ScSi₂TaO₈ (I4̄); PET-OMAD-S (machine-learned potential); atomic volume: 9 Å3/atom
Sc₆In₃P₂N (C2/m); r2SCAN+D3(BJ); atomic volume: 20 Å3/atom
Ag₂Zn (I4/mmm); GGA-PBEsol; atomic volume: 16 Å3/atom
silicon-III; spline MEAM (force field); atomic volume: 17 Å3/atom [experiment: volume = 18.26 Å³/atom (diffraction)]
TlHSe (I4mm); r2SCAN+rVV10; atomic volume: 26 Å3/atom
FrLi₃S₂ (P3̄m1), +1% biaxial strain in the (10-10) plane; r²SCAN; atomic volume: 34 Å3/atom
Mn₂CoSn (F4̄3m), -2.4% uniaxial strain along [111]; MACE-MPA-0 (machine-learned potential); atomic volume: 14 Å3/atom
Cu₂TlAlSe₄ (I4̄); SevenNet-l3i5 (machine-learned potential); atomic volume: 24 Å3/atom
Cd5SSeTe3 (R3m); BEEF-vdW; atomic volume: 34 Å3/atom
Cu₂ZnPbS₄ (I4̄2m); optB88-vdW; atomic volume: 22 Å3/atom
Cu₇AgO₄ (C2/m); HSEsol; atomic volume: 14 Å3/atom
Ag₃Zn₅ (Cmmm); r2SCAN+SOC; atomic volume: 15 Å3/atom
BaInAlGe2 (P3m1); GGA-PBEsol; atomic volume: 26 Å3/atom
La₄PAsBiSb (P2/m); MACE-MPA-0 (machine-learned potential); atomic volume: 32 Å3/atom
RbNa₂TaSe₄ (I4̄2m); r2SCAN+D3(BJ)-ATM; atomic volume: 31 Å3/atom
ScNiSn (F4̄3m); r2SCAN+rVV10; atomic volume: 19 Å3/atom [experiment: ScNiSn (Pnma): volume = 18.03 Å³/atom (diffraction)]
Au2Pd2In (C2/m); r2SCAN+SOC; atomic volume: 17 Å3/atom
rhombohedral BTO, -0.8% uniaxial strain along [1-100]; GGA-PBEsol; atomic volume: 13 Å3/atom [experiment: unstrained BaTiO3 (R3m): volume = 12.83 Å³/atom (diffraction)]
ordered Sn₀.₅Ge₀.₅ (F4̄3m); r2SCAN+SOC; atomic volume: 29 Å3/atom
Cs2ZnCl4 (I4/mmm); r²SCAN; atomic volume: 31 Å3/atom
BaCu₂Ni (R3m); LDA; atomic volume: 19 Å3/atom
In₂SnI₄ (C2/m); HSE; atomic volume: 47 Å3/atom
BeZnSi₂As₄ (I4̄); GGA-PBEsol; atomic volume: 20 Å3/atom
Ta₂NbCN₂ (Imm2); r2SCAN+SOC; atomic volume: 12 Å3/atom